DFT results

According to TASK, AlInGa4PAs5 in Pmm2 has a calculated energy gap of 1.77 eV.

At the PET-MAD-S 1.6 (machine-learned potential) level, TiTaAlN in P-6m2 shows a bulk elastic modulus of 157 GPa.

According to r2SCANh, ordered Cd₀.₇₅Zn₀.₂₅S₀.₅Te₀.₅ in P3m1 (under 4.5 GPa pressure) has a calculated energy gap of 1.13 eV.

According to PET-OMat-S (machine-learned potential), hcp Ir in P63/mmc (+2.4% biaxial strain in the (11-20) plane) has a mean atomic volume of 15.0 Å³/atom. As measured, unstrained Ir (Fm-3m) has a volume of 14.15 Å³/atom (diffraction).

At the GGA-PBEsol level, Al₃Rh₂Pd in P3̄m1 shows a N(E) within ~0.4 eV of E_F of 0.490 states/eV per atom and a highest zone-center phonon frequency of the computed cell of 312.1 1/cm.

According to r²SCAN, W₅Nb₃ in Im3̄m has a resistivity ρ at 300 K of 3.9 μΩ·cm.

According to GGA-PBEsol, BiYRb₂Te₄ in P2/m has a calculated E_g^dir of 1.613 eV.

According to HISS, Cu₂NiTa in P4/mmm has a N(E) within ~0.2 eV of E_F of 0.479 states/eV per atom and an average Fermi velocity of 4.787 10⁵ m/s.

According to PBEsol on HSE06 bands + SOC, ZnLiP in F4̄3m (under 6 GPa pressure) has a 300 K electron mobility averaged over x, y and z of 331.9 cm2/V·s and a p-type carrier mobility at 300 K (orientational average) of 212.1 cm2/V·s. In experiments on ZnLiP (F-43m), the electron mobility is 25 cm²/(V s) (1e+16 carriers per cm³, 295 K, Hall mobility, Hall effect). In experiments on ZnLiP (F-43m) at ambient pressure, the hole mobility is 25 cm²/(V s) (295 K, Hall mobility, van der Pauw Hall effect).

At the HSE06 level, CuPtBa₂Sb₂ in P6̄m2 shows a bulk elastic modulus of 55 GPa.

According to r²SCAN, CdAlSbTe in R3m has a mean atomic volume of 32.0 Å³/atom.

According to HSE06, SnO2 in P3221 (remark: doubtful: it includes the strain energy of another functional's geometry) has a ΔE_f of -1.36 eV/atom. When SnO2 (tetragonal, P42/mnm) is measured, the formation enthalpy is -577.6 kJ/mol (298.15 K).

According to MACE-MPA-0 (machine-learned potential), CoSc₄ in I4/m (biaxially strained by +0.5% in the (100) plane) has a lowest Γ-point phonon frequency excluding acoustic modes (imaginary reported as negative) of 96.29 1/cm.

According to GGA-PBEsol, MnAlPb in Pnma (remark: without LO-TO splitting) has a maximum zone-center phonon frequency (no LO-TO splitting) of 323 1/cm.

At the TM level, AlMoSb in I4mm shows a mean atomic volume of 16.8 Å³/atom.

According to TASK, CaCsCO₃F in P6̄m2 (remark: doubtful) has a directional harmonic mean hole mass ⟨1/m_h*⟩⁻¹ of 1.974 m_e.

At the N12 level, rock-salt SrO in Fm-3m shows a mean atomic volume of 16.8 Å³/atom. In the lab, it shows a volume of 14.99 Å³/atom (diffraction).

According to GGA-PBEsol, V₂ZrScSb₂ in I4mm has a ΔE_f of -0.54 eV/atom.

At the r²SCAN level, Co4Ti3Mn in Im-3m shows a magnetic moment of 0.84 Bohr magnetons per atom.

According to PET-OMAD-S (machine-learned potential), AgInTe2 in C2/m has a mean atomic volume of 26.1 Å³/atom. When AgInTe2 (I-42d) is measured, the volume is 33.02 Å³/atom (diffraction).

According to GGA-PBEsol, MgZn2Se3 in Cmc21 has a static relative permittivity of 9.0.

According to LDA, Ga₃CoY₂ in Cm has a N(E) within ~0.2 eV of E_F of 0.734 states/eV per atom.

At the GGA-PBEsol level, ordered Mg₀.₇₅Zn₀.₂₅O in Pmm2 (under 16 GPa pressure) (remark: without LO-TO splitting) shows a maximum zone-center phonon frequency (no LO-TO splitting) of 635 1/cm.

At the LDA level, Al₂PAsO₈ in Cmmm (remark: without LO-TO splitting) shows a maximum zone-center phonon frequency (no LO-TO splitting) of 878 1/cm.

At the rVV10 level, ZnSrAsI in R3̄m shows a mean atomic volume of 30.5 Å³/atom.

At the r²SCAN level, Rh6Cu3Sn2Si in Immm shows a N(E) within ~0.4 eV of E_F of 0.452 states/eV per atom, a highest zone-center phonon frequency of the computed cell of 309.7 1/cm and a formation energy referenced to the Fm3̄m phases of Rh₂CuSi and Rh₂CuSn of 1.646 meV/atom.

At the GGA-PBEsol level, ordered Ca₂SeBr₀.₅Cl₁.₅ in Cm shows a ΔE_f of -2.26 eV/atom.

According to HISS+SOC, La3SbBiAs in C2/c (at 1 GPa) has a mean atomic volume of 33.0 Å³/atom.

At the GGA-PBEsol level, Ru₂Mo₂CN in Pm shows a lowest Γ-point phonon frequency excluding acoustic modes (imaginary reported as negative) of 137.0 1/cm, a λ_e-ph of 0.530 and an electronic mean free path at T = 300 K of 4.129 nm.

At the PET-OMAD-S (machine-learned potential) level, ordered Sn₀.₅Ge₀.₂₅Si₀.₂₅ in P4̄m2 shows an elastic modulus C44 of 35.50 GPa, a Voigt-Reuss-Hill Poisson ratio ν_VRH of 0.282, a Vickers hardness H_V from an empirical formula of 4.152 GPa, an aggregate compressional wave velocity V_P of 4.231 km/s, a polycrystalline transverse sound velocity of 2.330 km/s and a Debye temperature from elastic constants of 255.5 K.

According to SevenNet-0 (machine-learned potential), K2NbO3F in I4mm has a ΔE_f of -2.55 eV/atom.

At the OFR2 level, NbBaP₂O₈ in C2/m (remark: doubtful: a missing or small moment may come from starting with too little spin, or none) shows a N(E) within ~0.4 eV of E_F of 0.482 states/eV per atom.